DFT results

crystal & symmetry & system & observed & functional & remark & result \\
\hline
ordered CaZr0.5Ti0.5O3 & C2/m & in the Sr2ZrTiO6 lattice & - & HSE06 hybrid DFT & - & calculated direct band gap 4.248 eV \\
ordered Ge0.25Si0.75 & Cc & uniaxial strain ∥ [100]: +3% & - & MS2 & - & cell volume per atom 19 Å³ per atom \\
MgLa2FeO6 & R-3 & - & - & DFT (PBEsol) & - & frequency of the lowest Γ-point optical mode (negative values denote imaginary frequencies) 51.29 1/cm \\
cubic spinel Ga2O4Zn & - & - & highest zone-centre phonon 714 cm⁻¹ (Raman) & DFT (PBEsol) & without LO-TO splitting & highest phonon wavenumber at q = 0 (without LO–TO splitting) 684 1/cm \\
Ba2Ga3Si & P6/mmm & - & - & r2SCAN meta-GGA & - & calculated energy gap 0.0 eV \\
Cl3Hg3N & Pm & - & - & HSE06 hybrid DFT & - & first-shell ⟨d⟩ at the Cl site 2.834 angstrom \\
MnCdSe2 & R-3m & - & - & DFT (PBEsol) & - & density of electronic states g(E) within roughly 0.2 eV on either side of the Fermi level 0.519 states/eV per atom; average v_F 3.994 10⁵ m/s; spin polarisation near the Fermi level -26.81 %; elastic tensor component C11 65.43 GPa; elastic tensor component C12 11.84 GPa; elastic tensor component C13 23.69 GPa \\
In2Te & R-3m & pressure: 6 GPa & - & DFT (PBEsol) & - & calculated energy gap 0.0 eV \\
SrMgZnSi2 & I-4m2 & - & - & SevenNet-l3i5 (machine-learned potential) & without LO-TO splitting & highest phonon wavenumber at q = 0 (without LO–TO splitting) 336 1/cm \\
AlBaO6SrTa & F-43m & - & - & DFT (PBEsol) & doubtful: the cell and its end members may not have kept one structure & mixing energy relative to Sr2AlTaO6 and Ba2AlTaO6 in the Fm-3m structure 8.134 meV per atom \\
Cd2GeS4 & I-4 & - & - & HSE06 hybrid DFT & - & frequency of the lowest Γ-point optical mode (negative values denote imaginary frequencies) 66.06 1/cm \\
MgPtSc & Cmcm & -4.5% biaxial strain parallel to (001) & - & r2SCAN+SOC & - & cell volume per atom 18 Å³ per atom \\
ordered Fr3OI0.5Br0.5 & P-6m2 & - & - & PET-MAD-S 1.6 (machine-learned potential) & - & cell volume per atom 43 Å³ per atom \\
Pd3Pt2 & I4/mmm & +1% biaxial strain parallel to (110) & - & r2SCAN meta-GGA & - & cell length a 2.762 angstrom; cell length c 19.79 angstrom; theoretical density 15.61 g/cm3; average nearest-neighbour interatomic distance 2.761 angstrom; shortest center-to-vertex distance in the Pd coordination polyhedron 2.760 angstrom; d_max from Pd to its first coordination shell 2.801 angstrom \\
ordered Cd0.6Mg0.4S0.8Se0.2 & R3m & - & - & DFT (PBEsol) & - & elastic tensor component C13 40.23 GPa; elastic tensor component C33 91.55 GPa; elastic tensor component C44 14.89 GPa; VRH Poisson's ratio 0.364; isotropic aggregate V_P 4.467 km/s; polycrystalline transverse sound velocity 2.066 km/s \\
AlBiO3 & P4mm & pressure: 10 GPa & - & CAM-B3LYP & - & calculated energy gap 5.7 eV \\
ordered GaP0.6As0.4 & C2 & - & - & DFT (PBEsol) & without LO-TO splitting & highest phonon wavenumber at q = 0 (without LO–TO splitting) 373 1/cm \\
LiTaRuPb & F-43m & - & - & DFT-LDA & - & cell volume per atom 16 Å³ per atom \\
RuTa5 & C2/m & uniaxial strain ∥ [010]: -1.5% & - & r2SCAN meta-GGA & - & cell volume per atom 17 Å³ per atom \\
GaInSe3TeZn & P1 & - & - & r2SCAN meta-GGA & - & formation energy from the elements -0.7 eV atom⁻¹ \\
ilmenite-type CuVO3 & R-3 & - & - & DFT (PBEsol) & - & cell volume per atom 10 Å³ per atom \\
Ga4HgP4Te & R3m & - & - & PET-MAD-S 1.6 (machine-learned potential) & - & frequency of the lowest Γ-point optical mode (negative values denote imaginary frequencies) 18.33 1/cm \\
CuGa2LiSe4 & I-42m & - & - & sX-LDA & - & average electron effective mass 0.16 m0 \\
cubic GeTe & - & - & volume 27.27 Å³/atom (diffraction) & DFT-LDA & - & cell volume per atom 25 Å³ per atom \\